{"compound": "PdHo2BaO5", "space_group": "P4/mbm", "method": "PBEsol", "cell length a [angstrom]": 6.463, "unit-cell edge length c [angstrom]": 5.811, "calculated density [g/cm³]": 8.944, "average distance from each atom to its closest neighbor [angstrom]": 2.177, "shortest interatomic distance d_min [angstrom]": 1.979, "experiment": "a = 6.522, c = 5.855 Å (diffraction)"}
{"compound": "(110)-oriented Cu2Au13 surface", "space_group": "P-1", "system": "film 7.9 angstroms in thickness", "method": "SG4", "remark": "doubtful: it includes the strain energy of another functional's geometry", "specific surface energy [J/m²]": 1.30}
{"compound": "Al3Ga4P3As4", "space_group": "Imm2", "system": "neutral Al vacancy (VAl) (site 3 of 3), 28-atom supercell", "method": "GAM", "theoretical max. energy gap near EF [eV]": 1.178, "theoretical gap between the highest occupied and lowest unoccupied levels [eV]": 0.000}
{"compound": "(010)-oriented ZrCu2Rb2S4 surface", "space_group": "C2/m", "system": "film 5.7 angstroms in thickness", "method": "LDA", "ionization potential (IP) [eV]": 3.34}
{"compound": "(11-20)-oriented Al2LaBaGe2 surface", "space_group": "P-3m1", "system": "film 6.4 angstroms in thickness", "method": "r²SCAN", "electronic density of states near the Fermi level (within about 0.2 eV) [states/eV per atom]": 0.574}
{"compound": "(11-20)-oriented Pb3SSe2 surface", "space_group": "P-3m1", "system": "film 8.5 angstroms in thickness", "method": "PBEsol", "ionization potential (IP) [eV]": 4.64}
{"compound": "(110)-oriented GaInTi2 surface", "space_group": "P4/mmm", "system": "film 4.1 angstroms in thickness", "method": "LDA", "electronic density of states near the Fermi level (within about 0.2 eV) [states/eV per atom]": 2.312}
{"compound": "MnN2Cl2", "space_group": "C2/m", "method": "LDA", "remark": "not the ground state", "maximum site-projected spin moment [μ_B]": 4.517}
{"compound": "rutile SnO2", "system": "Au replacing Sn (AuSn), 1 in every 8 substituted", "method": "r²SCAN", "remark": "doubtful", "net μ_spin per cell [μ_B]": 0.500, "maximum site-projected spin moment [μ_B]": 0.210}
{"compound": "(100)-oriented ZnCd4Te5 surface", "space_group": "I-4", "system": "film 5.1 angstroms in thickness", "method": "r2SCAN+D4", "remark": "doubtful: it includes the strain energy of another functional's geometry", "specific surface energy [J/m²]": 0.49}
{"compound": "MgPb7Se8", "space_group": "P-1", "system": "Sn substituting for Pb (site 3 of 4), 1 in 14", "method": "PBEsol", "substitutional energy [eV]": 0.18}
{"compound": "CdBa2Se3", "space_group": "Pnma", "system": "In replacing Cd (InCd), 1 in every 8 substituted", "method": "HSE06", "theoretical max. energy gap near EF [eV]": 1.834, "theoretical gap between the highest occupied and lowest unoccupied levels [eV]": 0.000}